{"compound": "Fe₂Ba₃O₈", "space_group": "R-3m, #166", "method": "PBEsol", "remark": "doubtful: the average over energy may be far from the value at the Fermi level itself, and can even change the other way", "electronic DOS in a window of about ±0.4 eV centered on the Fermi energy [states/eV per atom]": 0.669}
{"compound": "TaSi₇C₈", "space_group": "R3m, #160", "method": "HSE03", "electronic DOS in a window of about ±0.4 eV centered on the Fermi energy [states/eV per atom]": 0.107}
{"compound": "LaAl2Si2", "space_group": "I4/mmm", "method": "MN15-L", "electronic DOS in a window of about ±0.4 eV centered on the Fermi energy [states/eV per atom]": 0.468}
{"compound": "CuCaO₂", "space_group": "P4/mmm, #123", "system": "Zn-on-Cu substitution (Zn_Cu), 1/8 substitution", "method": "r2SCAN", "electronic DOS in a window of about ±0.4 eV centered on the Fermi energy [states/eV per atom]": 0.160}
{"compound": "Hf2PbC", "space_group": "P63/mmc", "method": "PBEsol", "electronic DOS in a window of about ±0.4 eV centered on the Fermi energy [states/eV per atom]": 0.378}
{"compound": "V₅CAs₃", "space_group": "P6₃/mcm, #193", "system": "Mo-on-vanadium substitution (Mo_V) (8-fold site), 1/20 substitution", "method": "LDA", "electronic DOS in a window of about ±0.4 eV centered on the Fermi energy [states/eV per atom]": 0.881}
{"compound": "Ga₃Ti₇Hf₃Sb₃", "space_group": "P-62m, #189", "system": "In-on-Sb substitution (In_Sb), 1/6 substitution", "method": "r2SCAN+SOC", "electronic DOS in a window of about ±0.4 eV centered on the Fermi energy [states/eV per atom]": 0.690}
{"compound": "Sc₇Ge₂Te₂", "space_group": "Imm2, #44", "system": "neutral Te vacancy (V_Te) (7-fold site), 33 atoms/cell", "method": "PBEsol", "electronic DOS in a window of about ±0.4 eV centered on the Fermi energy [states/eV per atom]": 1.067}
{"compound": "ordered Ta₀.₁₈₇₅Nb₀.₈₁₂₅", "space_group": "Amm2, #38", "method": "PBEsol", "electronic DOS in a window of about ±0.4 eV centered on the Fermi energy [states/eV per atom]": 1.399}
{"compound": "Ti₂SiAsTe₂", "system": "2D slab", "method": "HISS", "electronic DOS in a window of about ±0.4 eV centered on the Fermi energy [states/eV per atom]": 0.247}
{"compound": "Bi₂NiO₆", "space_group": "Pnnm, #58", "system": "neutral O vacancy (V_O) (site 2 of 2), 36 atoms/cell", "method": "PBEsol", "electronic DOS in a window of about ±0.4 eV centered on the Fermi energy [states/eV per atom]": 0.281, "spin polarization near the Fermi level [%]": -0.41, "total magnetic moment per cell [μB]": 0.155, "largest atomic spin magnetic moment [μB]": 0.139}
{"compound": "Al₇La₃Mg₂", "space_group": "R-3m, #166", "system": "Zn-on-Al substitution (Zn_Al) (7-fold site), 1/28 substitution", "method": "PBEsol", "electronic DOS in a window of about ±0.4 eV centered on the Fermi energy [states/eV per atom]": 0.437}
{"compound": "Al₃Pd₅", "space_group": "Pbam, #55", "system": "Cd-on-Pd substitution (Cd_Pd) (next to 6 Al and 7 Pd), 5% Cd substitution", "method": "PBEsol", "electronic DOS in a window of about ±0.4 eV centered on the Fermi energy [states/eV per atom]": 0.346}
{"compound": "AlB2-type NbB2", "space_group": "P6/mmm", "system": "Y substituting for Nb, 12.5% Y", "method": "PBEsol", "electronic DOS in a window of about ±0.4 eV centered on the Fermi energy [states/eV per atom]": 0.312}
{"compound": "Co₇Ti₄Ge₆", "space_group": "Im-3m, #229", "system": "Mn-on-Ti substitution (Mn_Ti), 1/8 substitution", "method": "r2SCAN", "electronic DOS in a window of about ±0.4 eV centered on the Fermi energy [states/eV per atom]": 0.598, "spin polarization near the Fermi level [%]": 12.22, "total magnetic moment per cell [μB]": 15.38, "largest atomic spin magnetic moment [μB]": 3.792}
{"compound": "PtRu", "space_group": "P4/nmm, #129", "system": "Zn-on-Pt substitution (Zn_Pt), 1/16 substitution", "method": "r2SCAN+rVV10", "electronic DOS in a window of about ±0.4 eV centered on the Fermi energy [states/eV per atom]": 0.858}
{"compound": "FeCaSrBaO₆", "space_group": "F-43m, #216", "system": "K-on-Ca substitution (K_Ca), 1/4 substitution", "method": "HSE06", "electronic DOS in a window of about ±0.4 eV centered on the Fermi energy [states/eV per atom]": 0.130, "spin polarization near the Fermi level [%]": -68.27, "total magnetic moment per cell [μB]": 13, "largest atomic spin magnetic moment [μB]": 2.765}
{"compound": "CaY2SnN", "space_group": "P4/mmm", "system": "neutral B interstitial, 30-atom cell", "method": "PBEsol", "electronic DOS in a window of about ±0.4 eV centered on the Fermi energy [states/eV per atom]": 0.339}
{"compound": "AuPd₃Mg₄", "space_group": "R-3m, #166", "method": "r2SCAN", "electronic DOS in a window of about ±0.4 eV centered on the Fermi energy [states/eV per atom]": 0.336}
{"compound": "PdY₄S₂", "space_group": "Cmcm, #63", "method": "PBEsol", "remark": "doubtful: it relaxed to a cell whose proportions differ from the given one's by over 8%", "electronic DOS in a window of about ±0.4 eV centered on the Fermi energy [states/eV per atom]": 0.640}
{"compound": "Sn₄Ag₃AuBa₂", "space_group": "P-4m2, #115", "system": "neutral Ag vacancy (V_Ag) (5-fold site), 30 atoms/cell", "method": "HSE06", "electronic DOS in a window of about ±0.4 eV centered on the Fermi energy [states/eV per atom]": 0.427}
{"compound": "VMnFeCo", "space_group": "F-43m", "system": "neutral Co vacancy, 32-atom cell", "method": "LDA", "remark": "doubtful", "electronic DOS in a window of about ±0.4 eV centered on the Fermi energy [states/eV per atom]": 0.914, "spin polarization near the Fermi level [%]": -27.37, "total magnetic moment per cell [μB]": 36.44, "largest atomic spin magnetic moment [μB]": 2.287}
{"compound": "ordered Hf₁.₅Zr₀.₅Co", "space_group": "Pmc2₁, #26", "system": "Ni-on-Co substitution (Ni_Co) (next to 5 Hf and 2 Zr), 1/8 substitution", "method": "BEEF-vdW", "electronic DOS in a window of about ±0.4 eV centered on the Fermi energy [states/eV per atom]": 0.793}
{"compound": "Ir₃TbB₂", "space_group": "P6/mmm, #191", "system": "C-on-B substitution (C_B), 1/12 substitution", "method": "PBEsol", "electronic DOS in a window of about ±0.4 eV centered on the Fermi energy [states/eV per atom]": 1.289, "spin polarization near the Fermi level [%]": -74.06, "total magnetic moment per cell [μB]": 36.18, "largest atomic spin magnetic moment [μB]": 5.897}
{"compound": "PtSn₂VS₈", "space_group": "Cm, #8", "method": "r2SCAN", "electronic DOS in a window of about ±0.4 eV centered on the Fermi energy [states/eV per atom]": 0.209, "spin polarization near the Fermi level [%]": 57.80, "largest atomic spin magnetic moment [μB]": 1.160}
{"compound": "L10 PtNi", "space_group": "P4/mmm, #123", "method": "r2SCAN", "electronic DOS in a window of about ±0.4 eV centered on the Fermi energy [states/eV per atom]": 1.043, "spin polarization near the Fermi level [%]": -56.33, "largest atomic spin magnetic moment [μB]": 0.906, "experimental value": "Ni0.5Pt0.5 (alloy, Fm-3m): ordered moment = 0.28 μB (for Ni, magnetic diffuse neutron scattering)"}
{"compound": "AlB2-type vanadium diboride", "system": "Cl-on-B substitution (Cl_B), 1/16 substitution", "method": "PBEsol", "electronic DOS in a window of about ±0.4 eV centered on the Fermi energy [states/eV per atom]": 0.457}
{"compound": "PtTi₆Ge₂", "space_group": "P-62m, #189", "system": "neutral Pt-on-Ti antisite (Pt_Ti) (6-fold site), 27 atoms/cell", "method": "optPBE-vdW", "electronic DOS in a window of about ±0.4 eV centered on the Fermi energy [states/eV per atom]": 0.985}
{"compound": "Pd₆CoMg", "space_group": "P4/mmm, #123", "system": "Ni-on-Pd substitution (Ni_Pd) (next to 4 Mg and 8 Pd), 1/24 substitution", "method": "r2SCAN", "electronic DOS in a window of about ±0.4 eV centered on the Fermi energy [states/eV per atom]": 0.825, "spin polarization near the Fermi level [%]": -32.28, "total magnetic moment per cell [μB]": 14.57, "largest atomic spin magnetic moment [μB]": 2.233}
{"compound": "6H-FeBaO₃", "space_group": "P6₃/mmc, #194", "system": "La-on-Ba substitution (La_Ba) (site 2 of 2), 1/6 substitution", "method": "r2SCAN+rVV10", "electronic DOS in a window of about ±0.4 eV centered on the Fermi energy [states/eV per atom]": 0.257, "spin polarization near the Fermi level [%]": -93.45, "total magnetic moment per cell [μB]": 19, "largest atomic spin magnetic moment [μB]": 3.778}
{"compound": "Cr₄FeMgO₈", "space_group": "Imm2, #44", "system": "neutral H interstitial defect (Hᵢ), 28 atoms/cell", "method": "PBEsol", "electronic DOS in a window of about ±0.4 eV centered on the Fermi energy [states/eV per atom]": 0.226, "spin polarization near the Fermi level [%]": -93.44, "total magnetic moment per cell [μB]": 7, "largest atomic spin magnetic moment [μB]": 3.089}
{"compound": "AlGaCuTa", "space_group": "Pmmm, #47", "method": "HSE06", "electronic DOS in a window of about ±0.4 eV centered on the Fermi energy [states/eV per atom]": 0.192}